DFT results

Formula; Space group; Case; Method; Remark; Calculated smallest valence-to-conduction band gap at the same k-point [eV]; lab value
GeSiO4; Cmmm; (010)-oriented surface, t_film = 6.1 Å; HSE03; -; 4.094; -
rock-salt CsCl; Fm-3m; (110) surface, 7.3 Å film; DFT-PBE; -; 3.964; bulk CsCl (Pm-3m): band gap = 8.3 eV
periclase (magnesium oxide); -; (110)-oriented surface, t_film = 10.4 Å; LAK; -; 2.522; bulk MgO (Fm-3m): band gap = 7.6 eV
tungsten disulfide; P6_3/mmc; 2D form, 2 ML; optB88-vdW; -; 1.895; bulk WS2 (P63/mmc): smallest direct gap = 1.98 eV (300 K, A exciton transition energy, exciton binding not added)
BiSbSe2Te; R3m; -; HSE06@PBE; -; 0.689; BiSbSe2Te (alloy, R-3m): band gap = 0.16 eV (300 K, onset of infrared transmittance)
Mg2Cl3Br; P-6m2; (11-20)-oriented surface, t_film = 8.6 Å; HSE03; -; 4.159; -
GeBiSbTe4; R3m; -; DFT-HSE06; -; 0.428; GeBiSbTe4 (trigonal, R-3m): band gap = 0.2 eV
t-hafnium oxide; -; (100)-oriented surface, t_film = 12.4 Å; HSE06@PBE; -; 5.295; bulk HfO2 (monoclinic, P21/c): smallest direct gap = 5.61 eV (powder, 300 K, diffuse reflectance)
Al4PAs3; Cm; (010)-oriented surface, t_film = 4.0 Å; DFT-PBE; -; 2.157; -
wurtzite gallium arsenide; P6_3mc; (11-20)-oriented surface, t_film = 8.1 Å; HSE06@PBE; -; 1.972; bulk GaAs (cubic, F-43m): band gap = 1.42 eV (direct)
alpha-quartz germanium dioxide; P3_221; (0001)-oriented surface, t_film = 9.5 Å; HSE06@PBE; -; 5.241; bulk GeO2 (hexagonal, quartz type, P3121): band gap = 6.6 eV
stishovite (silica); -; (110)-oriented surface, t_film = 5.9 Å; DFT-PBE; -; 4.019; bulk SiO2 (P42/mnm): optical gap = 8.75 eV (single crystal, 290 K, optical absorption threshold)
calcium nitride hydride; P-3m1; (10-10)-oriented surface, t_film = 15.0 Å; vdW-DF-C09; doubtful; 1.323; -
ZnMgSe2; R3m; (11-20)-oriented surface, t_film = 8.3 Å; HSE06@PBE; -; 3.131; -
Bi3SbTe6; Cm; 2D form, 2 ML; rVV10; -; 0.506; -
iridarsenite (iridium diarsenide); -; -; HSE06@PBE; -; 1.550; -